Computed values

crystal, symmetry, system, functional, remark, result, measured
In-Zr-Ag compound InZrAg, P63/mmc, lattice parameters set to MgZrAg values, r2SCAN meta-GGA, -, ρph(300 K) in the ab plane 100.8 micro-ohm cm; phonon-limited resistivity along the c axis at 300 K 15.17 micro-ohm cm; electron-phonon coupling constant λ 0.729; electronic mean free path at T = 300 K 3.369 nm, -
Ba-Cd-Pt-In compound BaCdPt2In, F222, -, SevenNet-l3i5 (machine-learned potential), -, isotropic shear modulus μ (Hill approximation) 18.36 GPa; Hill Young's modulus EH 50.85 GPa; stiffness matrix element C11 89.73 GPa; stiffness matrix element C12 54.79 GPa; stiffness matrix element C13 69.90 GPa; stiffness matrix element C33 106.0 GPa, -
YCuSi, P4/nmm, -, r2SCAN meta-GGA, -, V/N 18.3 Å3/atom, YCuSi (P63/mmc): volume 18.49 Å³/atom (diffraction)
Ti-Pt-Ag compound TiPtAg, P4/nmm, -, DFT (PBEsol), -, stiffness matrix element C33 265.1 GPa; stiffness matrix element C44 73.51 GPa; Drude plasma energy ħω_p averaged over directions 3.766 eV; Drude ħω_p (ab-plane component) 4.085 eV; c-axis unscreened plasma energy 3.026 eV; orientation-averaged ρλ product 16.20 10⁻¹⁶ Ω m², -
FeTaO4, F222, -, r2SCAN meta-GGA, -, V/N 12.3 Å3/atom, -
hexagonal Sb2Te, P-3m1, -, r²SCAN+D3(BJ), -, V/N 31.7 Å3/atom, -
LaGaF6, R-3, -, SevenNet-l3i5 (machine-learned potential), doubtful, ΔEf -3.42 eV per atom, -
V-Mo-W compound V3MoW, Cmcm, -, HSE06 hybrid DFT, -, DOS within ~0.4 eV of EF 0.834 states/eV per atom; frequency of the highest optical mode at Γ in the computed cell 310.9 1/cm; alloy formation enthalpy from the I4/mmm parent compounds V3W2 and V3Mo2 3.694 meV/atom, -
Ba2Au3Ge, Pmm2, -, BEEF-vdW, -, V/N 29.4 Å3/atom, -
Mg-Pd-Cd compound MgPd2Cd3, P6/mmm, -, HSEsol, -, bulk modulus K 88 GPa, -
Mg3PtSi3Ge2, P-62m, -, r2SCAN meta-GGA, -, DOS within ~0.2 eV of EF 0.282 states/eV per atom, -
silver niobium selenide (AgNbSe3), Cmcm, -, HSEsol, -, V/N 20.6 Å3/atom, -